Calculated properties

At the MACE-MPA-0 (machine-learned potential) level, Th2PdAu3 (space group P-6m2, no. 187) shows a volume of 22.7 Å³ per atom.

According to rev-vdW-DF2, Ge2As2Te5 (space group P-3m1) (-2% biaxial strain in the (0001) plane) has a volume of 27.2 Å³ per atom.

At the DFT (PBEsol) level, Pt2Pd2GeNi (space group Pmmm, no. 47) shows a volume of 15.6 Å³ per atom.

According to PET-OMat-S (machine-learned potential), Li2TeO3 (space group Cc, no. 9) ((100)-plane biaxial strain: +1%) has a volume of 13.1 Å³ per atom. In experiments on unstrained Li2TeO3 (C2/m), the volume is 27.53 Å³/atom (diffraction).

At the PET-OMAD-S (machine-learned potential) level, Ir7Pt (space group Cmmm, no. 65) ((010)-plane biaxial strain: -1.2%) shows a volume of 13.9 Å³ per atom.

At the rVV10 level, InCuO (space group Pma2, no. 28) shows a volume of 18.4 Å³ per atom.

At the DFT (PBE) level, CuInSe2 (space group Pmm2, no. 25) shows a volume of 25.4 Å³ per atom. In experiments on CuInSe2 (I-42d), the volume is 24.29 Å³/atom (diffraction).

At the CHGNet 0.3.0 (machine-learned potential) level, Ba2FeNbO6 (space group P4/mmm) (-3% biaxial strain in the (001) plane) shows a volume of 13.6 Å³ per atom.